{"compound": "rock-salt lithium bromide", "space_group": "Fm3̄m, no. 225", "experiment": "LiBr (Fm-3m): highest zone-centre phonon 171 cm⁻¹ (film, 295 K, far-infrared transmission minimum)", "method": "r²SCAN+D4", "remark": "without LO-TO splitting", "highest zone-center phonon frequency [cm-1]": 167}
{"compound": "rock-salt lead monotelluride", "experiment": "highest zone-centre phonon 31.7 cm⁻¹ (a transverse optical mode, at 300 K)", "method": "PET-OMat, harmonic, on a structure that the potential relaxed and DFT didn't", "remark": "negative for an imaginary frequency, though too near zero to be told from a real one; without LO-TO splitting", "highest zone-center phonon frequency [cm-1]": -8}
{"compound": "cubic strontium dichloride", "method": "BEEF-vdW", "remark": "without LO-TO splitting", "highest zone-center phonon frequency [cm-1]": 171}
{"compound": "potassium fluoride", "space_group": "Fm3̄m, no. 225", "experiment": "highest zone-centre phonon 185.8 cm⁻¹", "method": "revTPSS", "remark": "without LO-TO splitting", "highest zone-center phonon frequency [cm-1]": 166}